At the r2SCAN level, Co13Pd3 intermetallic [Amm2] shows a bulk modulus B0 of 206 GPa. According to r2SCAN+U, Mn2Sb2O7 [C2/m] has a volume of 14.5 A^3/atom. In the lab, Mn2Sb2O7 (P3121) shows a volume of 11.80 Å³/atom (diffraction). According to HSE06, vanadium(II) sulfide (VS) [P6_3/mmc] has a computed energy gap of 2.67 eV. According to r2SCAN, Cr23C6 [Fm-3m] has a calculated density of 6.85 g/cm3, an energy above the convex hull of competing phases of 95 meV atom⁻¹, an E_coh of 4.25 eV/atom and a D(EF) of 0.51 per eV per atom. When it is measured, the density is 6.946 g/cm³ (D8_4) and the cohesive energy is 5.02 eV per atom (cubic, atomization energy from thermochemical data at 298 K). According to r2SCAN, Ba3WN4 [Pbca] has a total magnetic moment per atom of 0.00 μB/atom. According to r2SCAN, VMoF6 (vanadium molybdenum fluoride) [C2/m] has a volume of 14.1 A^3/atom. At the r2SCAN level, a β-potassium bismuth disulfide(10-11) slab shows a specific surface energy of 0.33 J/m^2. At the r2SCAN+rVV10 level, BaBe2N2 [I4/mcm] shows an E_form of -1.20 eV/atom.